1. rhombohedral MgHg$_3$S$_2$Se$_2$ (space group R3m): PET-MAD-S 1.6 (machine-learned potential) E$_f$ -0.43 eV/atom
2. ZrNbC (space group P-3m1), at 2.5 GPa: PBEsol mean atomic volume 14.9 Å³/atom
3. Au2ZnGeS4 (space group Pmn21): mTASK computed bandgap energy 2.12 eV
4. Pt2CoNiGe2 (space group P-4m2), on the lattice of Pt2NiPdGe2: PBEsol+SOC density of states within about 0.2 eV of the Fermi energy 0.512 states/eV per atom
5. TiCr5Al2 (space group P-4m2), on the lattice of TiCr5Ga2: OFR2 density of states within about 0.2 eV of the Fermi energy 0.741 states/eV per atom
6. hcp Fe (space group P63/mmc), +1.2% shear strain between [11-20] and [1-100]: r2SCAN+rVV10 density of states within about 0.2 eV of the Fermi energy 1.152 states/eV per atom, average Fermi velocity 3.737 10⁵ m/s, strain energy E$_s$ 0.906 meV/atom, shearing stress (τ) 2.440 GPa
7. Au4In2Sn (space group R-3m): vdW-DF-cx density of states within about 0.2 eV of the Fermi energy 0.305 states/eV per atom
8. rutile-type WO$_2$: LDA mean atomic volume 10.7 Å³/atom; vs measured: WO2 (P21/c): volume = 11.09 Å³/atom (diffraction)
9. rhombohedral In$_4$AlN$_4$Sb (space group R3m): PET-MAD-S 1.6 (machine-learned potential) E$_f$ -0.26 eV/atom
10. orthorhombic Mg$_2$SbAs$_3$ (space group Cmc2$_1$), external pressure of 1 GPa: M08-HX computed bandgap energy 3.11 eV
11. trigonal BaPb$_2$Te$_3$ (space group P$\bar{3}$m1), under biaxial strain of +1% in the (0001) plane: HSE06 computed bandgap energy 1.77 eV
12. rhombohedral BaGa$_2$B$_2$Se$_7$ (space group R32): HSE06 mean atomic volume 32.8 Å³/atom